Formula	Space group	Case	experiment	Method	Remark	Result
BeAg2SnSe4	No. 82	-	-	HSE	-	computed smallest valence-to-conduction band gap at the same k-point 1.436 eV
GeBi2Te4	R-3m	+1.5% uniaxial strain along [1-100], other dimensions held	unstrained GeBi2Te4 (R-3m): band gap 0.2 eV (0 K)	optB86b-vdW	-	computed smallest valence-to-conduction band gap at the same k-point 0.635 eV
hexagonal ZnTe	No. 186	under uniaxial strain of +0.75% in the [11-20] direction	ZnTe (P63mc): band gap 2.3 eV (nanostructure, micro-photoluminescence of single nanowires at room temperature)	HSE	-	computed smallest valence-to-conduction band gap at the same k-point 2.222 eV
trirutile ZnTa2O6	-	-	ZnTa2O6 (Pbcn): band gap 4.36 eV	DD-r2SCANH	-	computed smallest valence-to-conduction band gap at the same k-point 5.048 eV
ordered AlAs0.4P0.6	No. 160	biaxial ε_∥ = -0.75%, (0001) plane	-	HSE	-	computed smallest valence-to-conduction band gap at the same k-point 2.999 eV; elastic strain energy 1.435 meV atom⁻¹; average in-plane stress (tensile positive) -1.443 GPa
ordered In0.5Al0.5N	No. 166	biaxial ε_∥ = +1.2%, (0001) plane	In0.5Al0.5N (alloy, wurtzite, P63mc): optical gap 2.56 eV (film, sputtered on sapphire, degenerate n-type 10^20-10^21 cm-3, Burstein-Moss shifted)	MN15-L	-	computed smallest valence-to-conduction band gap at the same k-point 2.652 eV
α-ZnP2	-	biaxial ε_∥ = +1%, (001) plane	unstrained ZnP2 (P43212): smallest direct gap 2.46 eV (at an unstated temperature)	LDA	-	computed smallest valence-to-conduction band gap at the same k-point 1.362 eV
AlSnTe3	No. 162	-	-	HSE	-	computed smallest valence-to-conduction band gap at the same k-point 1.329 eV
K5H4F	No. 12	-	-	HISS	-	computed smallest valence-to-conduction band gap at the same k-point 5.385 eV
CaPbO2S	No. 99	-	-	HSE	doubtful	computed smallest valence-to-conduction band gap at the same k-point 0.465 eV
ordered Mg0.2Cd0.8Se	No. 160	biaxial ε_∥ = +1.2%, (0001) plane	-	HISS	-	computed smallest valence-to-conduction band gap at the same k-point 2.129 eV; elastic strain energy 2.352 meV atom⁻¹; average in-plane stress (tensile positive) 1.111 GPa
CsSiTe3	No. 2	-	-	HSE	-	computed smallest valence-to-conduction band gap at the same k-point 1.967 eV
KAg2VO4	No. 121	at a pressure of 2.5 GPa	-	GGA-PBEsol	-	computed smallest valence-to-conduction band gap at the same k-point 0.947 eV
ordered Mg0.75Hg0.25Se	No. 215	under biaxial strain of +2.4% in the (111) plane, other dimensions fixed	-	r2SCAN0	-	computed smallest valence-to-conduction band gap at the same k-point 2.934 eV
Cd2OS	No. 156	at a pressure of 1.5 GPa	-	r2SCANh	-	computed smallest valence-to-conduction band gap at the same k-point 0.488 eV
Al3PAs2	No. 119	-	-	RS-DDH	-	computed smallest valence-to-conduction band gap at the same k-point 2.501 eV
MgZn2O3	No. 119	under biaxial strain of +2% in the (001) plane, other dimensions fixed	MgZn2O3 (alloy, P63mc): band gap 3.99 eV (film, optical transmission)	GGA-PBEsol	-	computed smallest valence-to-conduction band gap at the same k-point 1.325 eV
In2BP3	No. 119	biaxial ε_∥ = -2.4%, (001) plane	-	r²SCAN	-	computed smallest valence-to-conduction band gap at the same k-point 0.536 eV
ilmenite-type ZnSiO3	-	-	-	HSE	-	computed smallest valence-to-conduction band gap at the same k-point 6.186 eV
In3Ga4PAs6	No. 8	-	-	r²SCAN	-	computed smallest valence-to-conduction band gap at the same k-point 0.539 eV
LiHgSBr	No. 156	-	-	GGA-PBEsol	-	computed smallest valence-to-conduction band gap at the same k-point 0.430 eV
chalcopyrite ZnSnP2	No. 122	under uniaxial strain of -1.5% in the [110] direction	ZnSnP2 (chalcopyrite, I-42d): band gap 1.45 eV (300 K, direct, undoped)	GLLB-SC	-	computed smallest valence-to-conduction band gap at the same k-point 1.538 eV
ZnCd5S4Se2	No. 8	-	-	AM05	-	computed smallest valence-to-conduction band gap at the same k-point 1.103 eV
SnGe7Si4	No. 1	under biaxial strain of +1.6% in the (001) plane, other dimensions fixed	-	HISS+SOC	-	computed smallest valence-to-conduction band gap at the same k-point 0.891 eV; elastic strain energy 7.533 meV atom⁻¹; average in-plane stress (tensile positive) 3.249 GPa